## Ag2GeWSe6 (space group R3)
PET-OMat-S (machine-learned potential) results
bulk modulus: 44 GPa

## Cu3In5Al (space group P3m1)
DFT-PBEsol results
formation energy: -0.03 eV per atom

## Nb2Ta2HfC5 (space group Imm2), +1% biaxial strain in the (001) plane
PET-OMAD-S (machine-learned potential) results
volume: 11.3 Å³ per atom

## SrLi4Se2Br2 (space group P4/mmm), -0.75% uniaxial strain along [110]
DFT-PBE results
mean transverse strain: 0.185 %

## Sr2TiRuO6 (space group P4/mmm), +1.5% biaxial strain in the (001) plane
DFT-PBE results
density of states within about 0.2 eV of the Fermi level: 0.358 states/eV per atom
energy relative to the unstrained cell: 5.614 meV/atom
mean in-plane stress, positive in tension: 4.924 GPa

## Au3AgO2 (space group R-3m), +0.75% biaxial strain in the (0001) plane
DFT-PBEsol results
lattice constant a: 6.041 Å
lattice constant c: 9.859 Å
density: 11.68 g/cm³
mean distance to the nearest neighbour: 2.062 Å
shortest distance from Ag to its first shell of neighbours: 2.263 Å
longest distance from Ag to its first shell of neighbours: 2.263 Å

## ordered Sc0.4In0.4Ga0.2N (space group Cm)
DFT-PBE results
electron effective mass: 0.21 electron masses

## NiPtFePd (space group Pmmm)
DFT-PBE results
magnetic moment: 1.14 μB per atom

## InGa3Te2Se2 (space group P3m1), -4.5% biaxial strain in the (0001) plane, other dimensions held
PBE+D3(BJ) results
energy relative to the unstrained cell: 37.69 meV/atom
mean in-plane stress, positive in tension: -5.192 GPa

## Al3CuNi2 (space group Pm)
MACE-MPA-0 (machine-learned potential) results
shear modulus (Hill average): 52.46 GPa
Young's modulus (Hill average): 138.6 GPa

## AlB2-type VB2 (space group P6/mmm), -3% biaxial strain in the (0001) plane
DFT-r2SCAN results
volume: 7.4 Å³ per atom
expt.: unstrained VB2 (P6/mmm): volume = 7.93 Å³/atom (295 K, diffraction)

## copper indium oxide (space group R3m), +1.5% uniaxial strain along [11-20]
DFT-PBEsol results
density of states within about 0.2 eV of the Fermi level: 0.211 states/eV per atom
mean Fermi velocity: 1.457 10⁵ m/s

## aurous chloride (space group P6_3mc)
PBEsol+U results
volume: 21.6 Å³ per atom

## MoTa (space group Pm-3m)
DFT-PBEsol results
remark: without LO-TO splitting
highest zone-center phonon: 228 cm⁻¹

## Au4Mn (space group I4/m)
DFT-PBEsol results
density of states within about 0.2 eV of the Fermi level: 0.326 states/eV per atom
spin polarisation near the Fermi level: -8.35 %
largest spin moment on one atom: 4.045 μB
expt.: ordered moment = 4.15 μB (for Mn, ordered alloy)

## ZnMg2O3 (space group I4/mmm), +1.6% uniaxial strain along [100]
DFT-PBEsol results
lattice constant c: 12.60 Å
density: 4.687 g/cm³
mean distance to the nearest neighbour: 2.095 Å
shortest distance from O to its first shell of neighbours: 2.085 Å
longest distance from O to its first shell of neighbours: 2.134 Å
mean transverse strain: -0.355 %

## antifluorite dipotassium selenide, -1.5% biaxial strain in the (001) plane
DFT-r2SCAN results
electron effective mass: 0.34 electron masses

## C16 NiZr2 (space group I4/mcm), +1.6% biaxial strain in the (001) plane, other dimensions held
MACE-MPA-0 (machine-learned potential) results
energy relative to the unstrained cell: 8.027 meV/atom
mean in-plane stress, positive in tension: 4.169 GPa

## H4NF (space group P63mc), -1% biaxial strain in the (0001) plane
DFT (LDA) results
strain normal to the (0001) plane: 1.341 %

## TiMoNi2Si4 (space group P2/m)
DFT-r2SCAN results
computed band gap: 0.00 eV

## GaAlAsBi (space group I2_12_12_1), -2% biaxial strain in the (001) plane
PBE0 results
computed smallest direct gap: 1.335 eV

## beta-hafnium molybdate, -1% biaxial strain in the (001) plane
DFT-PBEsol results
longest distance from O to its first shell of neighbours: 2.400 Å
strain normal to the (001) plane: 0.741 %

## Co3LiK2F12 (space group C2/m)
PBE+U results
volume: 14.8 Å³ per atom

## AlGaO3 (space group R-3), -0.75% biaxial strain in the (0001) plane
DFT-PBE results
volume: 9.3 Å³ per atom